At the DFT-HSE06 level, Fe3 Ir2 Ni6 Pd1 (Pmm2) shows a net spin moment of 1.43 μ_B/atom.
At the DFT-PBEsol level, Nb1 Pt14 V1 (Imm2) shows a net spin moment of 0.03 μ_B/atom.
According to TPSS, Cl6 Cs1 Re1 (R3̄m) (under 3 GPa) has a net spin moment of 0.25 μ_B/atom.
According to DFT-HSE06, Fe1 La2 Li1 O6 (R3̄) (under uniaxial strain of +1.5% in the [0001] direction, other dimensions fixed) (remark: not the ground state) has a net spin moment of 0.30 μ_B/atom.
At the DFT-PBEsol level, vanadium(II) selenide (P6₃/mmc) (biaxially strained by +2% in the (0001) plane, cell otherwise fixed) (remark: not the ground state) shows a net spin moment of 1.08 μ_B/atom.
According to N12, B2 C1 Ni2 U1 (I4/mmm) has a net spin moment of 0.00 μ_B/atom.
At the AM05+U level, NpCl3 (P63/m) (+1.5% uniaxial strain along [0001]) shows a net spin moment of 1.00 μ_B/atom.
According to DFT-r2SCAN, Mn4HgO5 (I4/m) (spins ferromagnetic) has a net spin moment of 1.93 μ_B/atom.
At the DFT-HSE06 level, O3 Ti1 V1 (R3c) (remark: not the ground state) shows a net spin moment of 0.60 μ_B/atom.
According to vdW-DF-cx, Ti2WMn3 (P4/mmm) has a net spin moment of 0.09 μ_B/atom.
At the optB86b-vdW level, Br5 Cl1 Ti2 (Amm2) (in the Zr₂Br₅Cl lattice) shows a net spin moment of 0.12 μ_B/atom.
At the r2SCAN+SOC level, L10 NiFe (P4/mmm) (+2.25% shear strain between [001] and [110]) shows a net spin moment of 1.72 μ_B/atom. Measurements on unstrained Fe0.5Ni0.5 (alloy, Fm-3m) find a saturation moment per atom of 1.65 μB (magnetisation).